1. FeLiBr2I2 [C2], +1.5% (001) biaxial strain: rSCAN highest spin magnetic moment among all atomic sites 3.717 Bohr magnetons
2. CuAs2O6 [P-1]: LC-ωPBE highest spin magnetic moment among all atomic sites 0.698 Bohr magnetons
3. Cu2AgScF8 [I-4], +1.2% (001) biaxial strain: DFT-r2SCAN highest spin magnetic moment among all atomic sites 0.767 Bohr magnetons, energy difference ΔE with respect to the unstrained lattice 1.783 meV per atom, mean in-plane stress (negative in compression) 1.946 GPa
4. K2BaMnV2O8 [P-3m1], +2% biaxial strain in the (11-20) plane, other dimensions held: DFT-PBEsol highest spin magnetic moment among all atomic sites 4.004 Bohr magnetons, energy difference ΔE with respect to the unstrained lattice 5.029 meV per atom, mean in-plane stress (negative in compression) 3.051 GPa
5. Mn2CuIO6 [R3]: DFT-PBEsol highest spin magnetic moment among all atomic sites 3.719 Bohr magnetons
6. V2MgO4 [Cmcm], FM: HSE12s highest spin magnetic moment among all atomic sites 1.643 Bohr magnetons; vs observed: V2MgO4 (tetragonally distorted spinel, I-4m2): ordered moment = 0.47 μB (for V, neutron diffraction)
7. CrCs4Se4 [I-42m]: DFT (LDA) highest spin magnetic moment among all atomic sites 1.819 Bohr magnetons, magnetocrystalline anisotropy energy (positive for an easy axis) 0.004 meV per atom, MAE density (easy axis if positive) 0.016 MJ/m³, μ_orb of the most magnetic element -0.037 Bohr magnetons
8. K2H4FeS2O10 [P-1]: DFT-r2SCAN highest spin magnetic moment among all atomic sites 3.674 Bohr magnetons
9. MnCr2SnSe6 [R3], on the lattice of MnCr2GeSe6: DFT-HSE06 highest spin magnetic moment among all atomic sites 4.462 Bohr magnetons
10. Al3CrCd2O8 [R-3m]: HLE17 highest spin magnetic moment among all atomic sites 3.068 Bohr magnetons
11. Ni2SiO4 [Fd-3m], +3% (001) biaxial strain: PBEsol+U highest spin magnetic moment among all atomic sites 1.669 Bohr magnetons; vs observed: unstrained Ni2SiO4 (Pnma): ordered moment = 2.03 μB (for Ni, 2 K, neutron powder diffraction)
12. FeLaO3 [R-3c], +−+− spin arrangement: PBEsol+SOC (remark: doubtful) highest spin magnetic moment among all atomic sites 1.796 Bohr magnetons; vs observed: FeLaO3 (Pnma): ordered moment = 4.6 μB (for Fe)